{"formula": "NaAg2AlF6", "sg": "R-3", "xc": "MS-B86bl", "ΔEf [eV per atom]": -2.2}
{"formula": "Ag2HfZn3", "sg": "P4/mmm", "xc": "MS1", "volume per atom [Å³/atom]": 16}
{"formula": "ordered AlSe0.5S0.5", "sg": "R3m", "case": "on the lattice of Ga2SeS", "xc": "rev-vdW-DF2", "computed Eg [eV]": 1.1}
{"formula": "ZrNbRu2", "sg": "P4/mmm", "xc": "DFT-PBEsol", "remark": "without LO-TO splitting", "highest phonon wavenumber at q = 0 (without LO–TO splitting) [cm-1]": 232}
{"formula": "fluorite CeO2", "case": "+3% shear strain between [001] and [110]", "xc": "optB88-vdW", "E_strain [meV atom⁻¹]": 0.658, "tangential stress [GPa]": 0.588}
{"formula": "HfVF6", "sg": "Fm-3m", "xc": "SCAN", "max. atomic spin moment ms [μ_B]": 2.681}
{"formula": "TiMoGe4", "sg": "F222", "xc": "TM", "volume per atom [Å³/atom]": 15}
{"formula": "zinc-blende BP", "sg": "F-43m", "case": "+2% uniaxial strain along [110], other dimensions held", "observed": "BP (F-43m): smallest direct gap = 4.25 eV (film, photo- and electroreflectance)", "xc": "DFT (LDA)", "computed direct band gap [eV]": 3.210}
{"formula": "La3AuGa2", "sg": "P4/mmm", "xc": "PET-OMat-S (machine-learned potential)", "lowest zone-center optical phonon frequency (negative if imaginary) [cm-1]": 48.01}
{"formula": "YRuZn2", "sg": "I4/mmm", "xc": "DFT-HSE06", "remark": "doubtful: it includes the strain energy of another functional's geometry", "ΔEf [eV per atom]": -0.3}
{"formula": "HfNb2MoC4", "sg": "P2/m", "xc": "DFT-r2SCAN", "D_calc [g/cm3]": 9.359, "average nearest-neighbor distance ⟨dNN⟩ [Å]": 2.231, "cell length a [Å]": 5.489, "unit-cell parameter b [Å]": 3.175, "cell length c [Å]": 5.490, "conventional-cell β [degrees]": 109.5}
{"formula": "Nb5Mo3", "sg": "P4/mmm", "case": "at 1.5 GPa", "xc": "PET-OMat-S (machine-learned potential)", "lowest zone-center optical phonon frequency (negative if imaginary) [cm-1]": 49.69}
{"formula": "ordered Cd0.25Hg0.25Zn0.5Te", "sg": "P3m1", "xc": "DFT-PBEsol", "single-crystal elastic constant C33 [GPa]": 87.12, "single-crystal elastic constant C44 [GPa]": 14.26, "Hill-averaged Poisson ratio": 0.329, "longitudinal wave velocity of the polycrystalline aggregate [km s⁻¹]": 3.256, "transverse acoustic velocity vT in polycrystalline form [km s⁻¹]": 1.643, "θD from the mean sound velocity [K]": 174.5}
{"formula": "Sc2HfN2", "sg": "Immm", "xc": "DFT-HSE06", "average DOS within approximately ±0.2 eV of the Fermi level [states/eV per atom]": 0.402, "G_Hill [GPa]": 112.9, "Hill Young's modulus EH [GPa]": 277.6, "Hill-averaged Poisson ratio": 0.229, "longitudinal wave velocity of the polycrystalline aggregate [km s⁻¹]": 6.731, "transverse acoustic velocity vT in polycrystalline form [km s⁻¹]": 3.989}
{"formula": "Al2PSb", "sg": "P3m1", "xc": "DFT-r2SCAN", "cell length a [Å]": 4.101, "cell length c [Å]": 6.790, "D_calc [g/cm3]": 3.470, "average nearest-neighbor distance ⟨dNN⟩ [Å]": 2.454, "shortest Sb nearest-neighbour distance [Å]": 2.593, "longest Sb–neighbour distance in the first coordination sphere [Å]": 2.669}
{"formula": "CuZnAs", "sg": "P6_3mc", "case": "+1.6% biaxial strain in the (11-20) plane", "xc": "DFT-HSE06", "E_strain [meV atom⁻¹]": 3.195, "direction-averaged in-plane stress σip (positive for tension) [GPa]": 1.694}
{"formula": "Nb2PtAu", "sg": "I4/mmm", "xc": "DFT-r2SCAN", "phonon-limited in-plane resistivity ρab at 300 K [micro-ohm cm]": 13.53, "c-axis electron-phonon resistivity at 300 K [micro-ohm cm]": 14.62, "electron-phonon coupling strength λ": 0.465, "electronic mean free path at T = 300 K [nm]": 7.368}
{"formula": "Ba2PdH4", "sg": "I4/mmm", "xc": "vdW-DF-cx", "G_Hill [GPa]": 13.96, "Hill Young's modulus EH [GPa]": 36.82, "single-crystal elastic constant C11 [GPa]": 69.41, "single-crystal elastic constant C12 [GPa]": 17.98, "single-crystal elastic constant C13 [GPa]": 20.19}
{"formula": "Ag4Se3", "sg": "I4_1/amd", "xc": "DFT-HSE06", "volume per atom [Å³/atom]": 28}
{"formula": "gamma′-Ni3Al", "sg": "Pm-3m", "case": "+3.6% biaxial strain in the (110) plane", "observed": "unstrained Ni3Al (Cu3Au type, Pm-3m): band gap = 0 eV (a metal, no gap)", "xc": "DFT-r2SCAN", "computed Eg [eV]": 0.0}
{"formula": "VAu2", "sg": "Cmcm", "xc": "DFT-HSE06", "computed Eg [eV]": 0.0}
{"formula": "Ti2NbPd", "sg": "Fm-3m", "xc": "HISS+SOC", "computed Eg [eV]": 0.0}
{"formula": "LiZnAs", "sg": "P4/nmm", "xc": "DFT-PBEsol", "volume per atom [Å³/atom]": 17}
{"formula": "Mg2Ir2P", "sg": "P4/mbm", "xc": "HSEsol", "average DOS within approximately ±0.2 eV of the Fermi level [states/eV per atom]": 0.344}